First-principles data

KAg2PS4 (I-42m); revTPSS; enthalpy of formation -0.43 eV atom⁻¹
tetragonal NiPtAl2Si2 (P-4m2); r2SCAN meta-GGA; enthalpy of formation -0.66 eV atom⁻¹
trigonal NaAgCo2O4 (P-3m1); r2SCAN+U; enthalpy of formation -1.23 eV atom⁻¹
rhombohedral InF (R3m); optB86b-vdW; enthalpy of formation -1.61 eV atom⁻¹
hexagonal LaTe (P-6m2); r2SCAN meta-GGA; enthalpy of formation -1.75 eV atom⁻¹; vs measured: LaTe (Fm-3m): formation enthalpy -279.2 kJ/mol (298 K, Knudsen effusion mass spectrometry)
tetragonal SmOBr (P4/nmm); r2SCAN+rVV10; enthalpy of formation -3.25 eV atom⁻¹; vs measured: formation enthalpy -941.3 kJ/mol (with estimated heat capacities, at 298 K, by Knudsen effusion)
AlRh3Ir8V12O48 (C2/m); r2SCAN+U; enthalpy of formation -1.80 eV atom⁻¹
monoclinic SnO2 (C2/m); r2SCAN meta-GGA; enthalpy of formation -1.84 eV atom⁻¹; vs measured: SnO2 (tetragonal, P42/mnm): formation enthalpy -580.7 kJ/mol (298 K)
tetragonal ordered GaSb0.75P0.25 (I-42m); r2SCAN meta-GGA; enthalpy of formation -0.28 eV atom⁻¹
tetragonal InSbS4 (I-4); r2SCAN+rVV10; enthalpy of formation -0.33 eV atom⁻¹
columbite-type NiV2O6 (Pbcn); r2SCAN+U; enthalpy of formation -2.10 eV atom⁻¹
orthorhombic NiO(OH) (Pnma); r2SCAN+U; enthalpy of formation -1.01 eV atom⁻¹; vs measured: NiO(OH) (phase not stated): formation enthalpy -391.2 kJ/mol (298 K)
rhombohedral ZnB4P4 (R3m); r2SCAN meta-GGA; enthalpy of formation -0.25 eV atom⁻¹
triclinic Al4As2S3 (P1); r2SCAN+rVV10; enthalpy of formation -0.93 eV atom⁻¹
hexagonal Mn2Ge (P-62m); r2SCAN meta-GGA; enthalpy of formation -0.18 eV atom⁻¹
orthorhombic MgInSbSe (Pmn2_1); r2SCAN+rVV10; enthalpy of formation -0.73 eV atom⁻¹